Calculated properties

Q: What does HSE06 hybrid DFT give for a neutral silicon-on-tin antisite defect (site 2 of 2) in SnSi5 (#156) (36-atom cell)?
A: The mean density of states in a window of roughly ±0.4 eV centred on EF is 0.037 states/eV per atom.

Task: estimate the MS-PBEl result for BaAuSn (P63/mmc).
Answer: mean density of states in a window of roughly ±0.2 eV centred on EF 0.960 states/eV per atom

Task: estimate the r2SCAN meta-GGA result for a neutral Ba vacancy (site 1 of 2) in Ba8Sb5Te (I-4) (28-atom cell, from the pure elements).
Answer: formation energy 4.0 eV

In experiments on MgMoO4 (C2/m), the volume is 13.23 Å³/atom (293 K, diffraction).
Task: estimate the r²SCAN+D3(BJ)-ATM result for magnesium molybdate (MgMoO4) (#15).
Answer: volume 12 Å³/atom

Q: What does HSE06 hybrid DFT give for antimony replacing niobium (site 2 of 2) in Nb3SnS6 (#182) (1 in 12)?
A: The ΔE_sub is 5.5 eV.

Task: estimate the PET-OMat-S (machine-learned potential) result for a neutral missing nitrogen atom (site 4 of 6) in In2AlN3 (#156) (36-atom cell, from the pure elements).
Answer: formation energy 1.6 eV

Task: estimate the r2SCAN meta-GGA result for Fe8Al5ZnGe2 (I4mm) (middle pair).
Answer: mean density of states in a window of roughly ±0.4 eV centred on EF 0.778 states/eV per atom, spin polarization near EF -33.53 %, total spin moment per cell 11.59 μB and highest spin moment of any atom 2.540 μB

Task: estimate the BEEF-vdW result for Nb12Al13Co (#10) (far pair).
Answer: mean density of states in a window of roughly ±0.4 eV centred on EF 0.602 states/eV per atom

Task: estimate the rev-vdW-DF2 result for BiSbS3 (C2/m).
Answer: unit-cell parameter a 14.38 Å, b-axis length 3.867 Å, c 8.980 Å, mass per unit volume 5.690 g/cm³, mean nearest-neighbour (NN) spacing 2.577 Å and conventional unit cell angle β 93.79 °

Task: estimate the GGA-PBEsol result for a neutral platinum-on-aluminum antisite defect in Ba2CaPt7Al2 (#166) (48-atom cell) (remark: doubtful: it relaxed to a cell whose proportions differ from the given one's by over 8%).
Answer: mean density of states in a window of roughly ±0.4 eV centred on EF 0.421 states/eV per atom

Q: What does MS-B86bl give for erbium replacing barium in perovskite barium stannate (1 in 8) (remark: doubtful)?
A: The total spin moment per cell is 2.568 μB and the highest spin moment of any atom is 2.563 μB.

Task: estimate the PBEsol+D3(BJ) result for a (100) film of Mg3Si2 (about 8 Å thick, with Zn for the outermost Mg).
Answer: E_vac − EF 3.9 eV

Q: What does GGA-PBEsol give for a neutral missing nitrogen atom in Al8NP7 (#115) (64-atom cell) (remark: doubtful)?
A: The total spin moment per cell is 0.490 μB and the highest spin moment of any atom is 0.017 μB.

Task: estimate the rev-vdW-DF2 result for manganese replacing titanium in Ti3Sn (#221) (1 in 24).
Answer: mean density of states in a window of roughly ±0.4 eV centred on EF 1.520 states/eV per atom, spin polarization near EF 0.33 % and highest spin moment of any atom 3.021 μB

Task: estimate the r²SCAN+D3(BJ)+SOC result for a neutral La interstitial in La2Zn2In (P4/mbm) (30-atom cell).
Answer: mean density of states in a window of roughly ±0.4 eV centred on EF 0.736 states/eV per atom

Task: estimate the r²SCAN+SOC result for the (110) surface of Ti4Pt5Zn (P4/mmm) (7.9 Å film).
Answer: calculated E_gap 0.0 eV